crystal, space group, system, method, result, measured
chalcopyrite SnBeP₂, -, carriers: electrons, "PBEsol, with the gap widened to HSE06's", electronic part of the relative permittivity after widening the bandgap to that of HSE06 9.6; ε_static (E_g widened to the HSE06 value) 11.5, -
K8Bi3Ta5O24, R-3m, -, G0W0 from r²SCAN, electron Fermi-surface complexity factor from one-shot GW 0.9; G0W0 electron effective mass along the lightest direction 0.66 m_e; largest principal electron effective mass (G₀W₀) 0.82 m_e; assured electron complexity factor (G0W0) 0.9; assured G0W0 electron DOS effective mass 0.65 m_e, -
V2W2O11, P-1, -, DFT-r2SCAN, volume per atom 13.0 Å^3/atom, -
CoSbTe, "P2₁3, no. 198", "(100)-oriented surface, spin-unpolarized", DFT-r2SCAN, γ_surf 0.79 J/m^2, -
Pt₅Te₆, "R-3m, no. 166", spin-orbit: if heavy, "the bands' velocities (r²SCAN, with PBEsol's spin-orbit correction)", "unscreened plasma frequency (r2SCAN, spin-orbit corrected where applicable) 3.81 eV", -
MoInS₂, "R3m, no. 160", -, DFT-r2SCAN, volume per atom 20.4 Å^3/atom, -
AgLi₂Sb, "F-43m, no. 216", -, r²SCAN+rVV10, computed band gap 0.70 eV, -
ordered Ag₄Br₀.₅Cl₀.₅, "P4/nmm, no. 129", -, "r²SCAN, from the optical spectrum", plasma frequency ω_p of the free electrons 4.22 eV, -
β-CuSCN, "P6₃mc, no. 186", (11-20)-oriented surface, DFT-r2SCAN, VBM depth below vacuum 5.08 eV, "CuSCN (P63mc): ionisation energy 5.67 eV (film, UPS)"
Te2Se, P2/c, temperature: 300, r²SCAN+rVV10, c-axis κ_lat at room temperature from first-principles Boltzmann transport (r²SCAN) 0.52 W m⁻¹ K⁻¹, -
MnFe2B4, Immm, -, DFT-PBEsol, largest phonon-limited transport spin polarisation along any direction 0.00 %; magnitude of the mean phonon-limited current spin polarization 0.00 %; lowest principal resistivity ρ_min at room temperature (phonon scattering only) 61.09 μΩ-cm, -
wurtzite BeSe, P63mc, -, DFT-HSE06, computed smallest valence-to-conduction band separation at the same k-point 5.01 eV; computed E_gap with SO coupling 3.93 eV, "BeSe (adamantine, F-43m): band gap 4.3 eV (300 K); BeSe (zincblende, F-43m): smallest direct gap 5.5 eV (direct gap at zone centre)"
CaInGaO4, P21/c, -, DFT-HSE06, computed smallest valence-to-conduction band separation at the same k-point 4.24 eV; density 6.03 g/cm³, -
AuLaO₂, "R-3m, no. 166", -, DD-r²SCANH with spin-orbit coupling, DD-r2SCANH minimum direct gap minus fundamental gap 0.03 eV, -
tellurite (TeO₂), -, -, HSE06+D3, computed smallest valence-to-conduction band separation at the same k-point 3.93 eV; computed E_gap with SO coupling 3.83 eV; density 5.86 g/cm³; formation energy ΔE_cp relative to the most competing phases 10 meV per atom, "optical gap 3.7 eV (optical absorption), density 5.9 g/cm³ (tellurite)"
LiCsSiTe₃, "C222₁, no. 20", -, r²SCAN+rVV10, magnetic moment per atom 0.00 μB per atom, -
LiPdTe2, R-3m, -, DFT-r2SCAN, computed band gap 0.00 eV, -
IrB, "P6₃mc, no. 186", -, DFT-r2SCAN, magnetic moment per atom 0.00 μB per atom, -
Nb₃Bi₂Te₅, "I-43m, no. 217", "temperature: 600, bands: hse06, carriers: holes, doping: 19", "strained cells' levels (r²SCAN, without spin-orbit coupling)", deformation potential E_def of the valence band 1.6 eV, -
GaY₂Si₂, "Immm, no. 71", -, DFT-r2SCAN, density 4.93 g/cm³; formation energy ΔE_cp relative to the most competing phases 49 meV per atom; E_coh 4.83 eV atom⁻¹; electronic DOS g(E_F) 0.45 per eV per atom, -
FeScAlP₃O₁₂, "R3c, no. 161", -, r²SCAN+U, max. atomic moment 3.95 μB; magnetic polarization J 0.00 T; energy change from FM to the most stable non-FM ordering -18.5 meV per magnetic atom, -
Zr₃C₂Bi, "P6₃/mmc, no. 194", spin-orbit: if heavy, "the bands' velocities (r²SCAN, with PBEsol's spin-orbit correction)", r2SCAN plasma frequency 4.82 eV, -
ZnCaSrP₂, "Cmc2₁, no. 36", -, DFT-HSE06, "assured electron Fermi-surface complexity factor N_v*K* at the HSE06 level 3.7; assured HSE06 electron DOS effective mass 1.34 m_e; minimum direct CB1–CB2 splitting near the CBM (HSE06, up to 5 eV) 1.09 eV; averaged effective mass of the heavier carrier type with the HSE06 hybrid functional 0.56 m_e", -
Mo₃Ta, "P4/nmm, no. 129", (104)-oriented surface, DFT-r2SCAN, γ_surf 3.05 J/m^2, -
zinc-blende CdSe, F-43m, start: HSE06, G0W0 from HSE06, lowest direct HSE06+G0W0 bandgap 1.97 eV; E_g^dir − E_g (HSE06+G0W0) 0.00 eV, "band gap 1.7 eV (zincblende, 300 K)"
AuCu₉Ca₂, "Pmmm, no. 47", (010)-oriented surface, DFT-r2SCAN, γ_surf 1.11 J/m^2, -
Ni₂FeMnB₃, "Pnma, no. 62", -, DFT-r2SCAN, rigidity modulus 133 GPa; Young modulus 335 GPa, -
Ga₂MgO₄, "Pnma, no. 62", carriers: electrons, DFT-HSE06, "minimum same-k energy spacing from the lowest conduction band to the next near the conduction band minimum in HSE06 2.12 eV; minimum direct CB1–CB2 splitting near the CBM (HSE06, up to 5 eV) 2.12 eV", -
ScMgS₂, "Fd-3m, no. 227", -, r²SCAN+rVV10, volume per atom 17.5 Å^3/atom, -
ZnTc₂Zr, "Fm-3m, no. 225", -, r²SCAN+rVV10, K_0 189 GPa, -
NdNbO4, I41/amd, -, "the Hubbard-I limit (on PBEsol, with multiplets scaled to measurement)", f-ion valence in the Hubbard-I approximation 3; VB → f electron transfer energy in the Hubbard-I limit 5.9 eV, -
Ba₈Bi₃C₆H₆Te₃I₄F₁₅, "P3, no. 143", -, r²SCAN with spin-orbit coupling, VB-edge spin splitting Δ_v from r2SCAN 0.000 meV; r²SCAN linear spin-splitting constant α_VBM 0.00 eV Å; r2SCAN Rashba fraction of the VBM spin texture 0.00 %; CB-edge spin splitting Δ_c from r2SCAN 245 meV; coefficient of the k-linear term in the conduction-band-edge spin splitting calculated with r2SCAN 2.48 eV Å, -